| Crystal | Symmetry | Case | Method | Remark | Result | measured |
|---|---|---|---|---|---|---|
| SrZrB2S6 | R-3 | - | r2SCAN meta-GGA | - | enthalpy of formation -1.21 eV atom⁻¹ | - |
| MgNbO3 | P-3c1 | - | HSE06 hybrid DFT | - | calculated Eg (direct) 2.37 eV; calculated Eg^SOC 2.29 eV | - |
| HfIn₄Se₂S₆ | R3m | - | HSE06 hybrid DFT | - | calculated Eg (direct) 1.75 eV | - |
| PdNiSi | P4/nmm | - | r2SCAN meta-GGA | - | shear modulus μ 76 GPa; tensile modulus 203 GPa | - |
| CaAs₂ | P2₁/m | (001) surface plane | r2SCAN+rVV10 | - | surface energy γ 0.69 J/m^2 | - |
| LaBi3S6 | P21/m | - | r2SCAN+rVV10 | - | magnetization M 0.00 μ_B/atom | - |
| Pt₅Li₁₄B₁₀C₁₀ | R3̄m | - | r2SCAN+D4 | - | compression modulus 152 GPa | - |
| Ra₅PS₃ | P2₁/m | - | r2SCAN+rVV10 | - | volume per atom 40.4 A^3/atom | - |
| V₂HgO₆ | P1̄ | scheme: MBD-FI, parts: layers | HSE06+MBD-FI (on r2SCAN+rVV10's structures) | - | interlayer binding energy (HSE06+MBD-FI) 31.2 meV/Å² | - |
| Ni26Zn8N9 | Amm2 | (001) surface, no spin | r2SCAN meta-GGA | - | surface energy γ 0.72 J/m^2 | - |
| Li3PO4 | I-42m | (110) surface | G₀W₀@r2SCAN, with the vacuum from r2SCAN | - | E_vac − E_VBM at the G0W0 level 8.19 eV; E_vac − E_CBM (G_0W_0) -1.64 eV | - |
| Bi₂GeS₄ | R3̄m | - | r2SCAN+rVV10 | - | calculated energy gap of a single layer in vacuum 1.14 eV | - |
| Bi₂Po₃ | C2/m | - | r2SCAN+D4 | - | theoretical density 9.23 g/cm³; decomposition energy (negative if stable) 22 meV atom⁻¹ | - |
| Cu₂GeTe₃ | Cc | - | HSE06 hybrid DFT | - | calculated Eg (direct) 0.31 eV; calculated Eg^SOC 0.00 eV | - |
| Zn16Ge15Sb32Po | P-4 | - | HSEsol | - | enthalpy of formation -0.02 eV atom⁻¹ | - |
| Ru₂ThBaSi₂ | Pmma | - | r2SCAN meta-GGA | - | calculated VBM–CBM gap 0.00 eV | - |
| Mo2ZnN | P63/mmc | (11-20) surface | DFT (PBEsol) | - | surface energy γ 2.08 J/m^2 | - |
| Mo₇Hf | C2/m | (111̄) surface plane | r2SCAN meta-GGA | - | surface energy γ 3.12 J/m^2 | - |
| YLiGeSe₄ | Pnma | - | the study of doping limits (r2SCAN+rVV10, against HSE06's band edges) | - | n-type doping limit below the conduction band minimum 0.33 eV | - |
| Na3InO3 | Pnma | - | r2SCAN meta-GGA | - | compression modulus 45 GPa | - |
| Li4Sr2CaSi2N6 | Cm | site: Sr | PBEsol ΔSCF, scaled to measurement | - | estimated E_abs (Ce³⁺, lowest 4f→5d) 2.25 eV | - |
| In₃AsTe₃ | I4̄3m | - | r2SCAN+rVV10 | - | enthalpy of formation -0.38 eV atom⁻¹ | - |
| Ti₇C₆ | R3̄ | (123̄2) surface plane | DFT (PBEsol) | - | surface energy γ 2.11 J/m^2 | - |
| ZB InP | - | - | r2SCAN+rVV10 | - | shear modulus μ 34 GPa; tensile modulus 88 GPa | shear modulus 33 GPa, Young's modulus 89 GPa |
| Lu₈Ca₃SrO₁₆ | Pmc2₁ | - | HSE06 hybrid DFT | - | calculated VBM–CBM gap 5.33 eV | - |
| ZnCoB | Cmcm | - | r2SCAN meta-GGA | - | maximum local magnetic moment 0.83 μ_B; saturation magnetisation μ_0M_s 0.34 T; Fermi-level spin polarization magnitude 19 %; ferromagnetic stabilization energy relative to the lowest competing magnetic order 32 meV per magnetic atom | - |
| AlGaRe₂Si₂ | Pmma | - | r2SCAN meta-GGA | - | calculated VBM–CBM gap 0.48 eV | - |
| Sc₄O₃N₂ | Cmcm | neutral vacant nitrogen site (VN), N-rich | r2SCAN meta-GGA | - | formation energy E_f 3.51 eV | - |
| Ac₄Si₃ | I4̄3d | - | r2SCAN+rVV10 | - | enthalpy of formation -0.66 eV atom⁻¹ | - |
| CuBa₂TeO₆ | I4/mmm | - | r2SCAN+U | - | magnetization M 0.00 μ_B/atom | - |
| Ba5Nb2O9(O2) | Cmcm | - | r2SCAN meta-GGA | - | volume per atom 16.1 A^3/atom | - |
| Ru₁₁Ce₄Ba₂ | P3̄m1 | - | r2SCAN meta-GGA | the magnetic order is undecided | magnetization M 0.04 μ_B/atom | - |